First-principles data

ScSe$_5$ (#63) | r2SCAN | shear modulus G: 8 GPa | Young modulus: 21 GPa
SnTi$_2$O$_6$ (#162), non-spin-polarized | r2SCAN | shear modulus G: 119 GPa | Young modulus: 299 GPa
Ba$_2$KIO$_6$ (#225) | r2SCAN | shear modulus G: 37 GPa | Young modulus: 97 GPa
Zn$_2$MgP$_2$ (#115) | r2SCAN | shear modulus G: 34 GPa | Young modulus: 87 GPa
Ga$_3$Co$_6$Mn$_6$Ge (#160) | r2SCAN | shear modulus G: 84 GPa | Young modulus: 211 GPa
ceria (CeO$_2$) (#225) | r2SCAN | shear modulus G: 78 GPa | Young modulus: 207 GPa; vs experiment: shear modulus = 82.7 GPa (cubic fluorite, ceramic, ultrasonic shear sound speed and XRD density), Young's modulus = 249 GPa (fluorite, polycrystal, 298 K)
Ti$_3$B$_4$ (#71) | r2SCAN | shear modulus G: 226 GPa | Young modulus: 513 GPa
TlRbO$_2$ (#166) | r2SCAN | shear modulus G: 29 GPa | Young modulus: 77 GPa